YCo₃ (space group #166), +2.4% uniaxial strain along [0001] / DFT-r2SCAN / electronic DOS in a window of about ±0.4 eV centered on the Fermi energy: 1.037 states/eV per atom / spin polarization ratio near the Fermi energy: -64.86 % / largest atomic spin magnetic moment: 1.669 μ_B; vs experiment: unstrained YCo3 (R-3m): ordered moment 0.4 μB (single crystal, for Co, polarised neutron diffraction)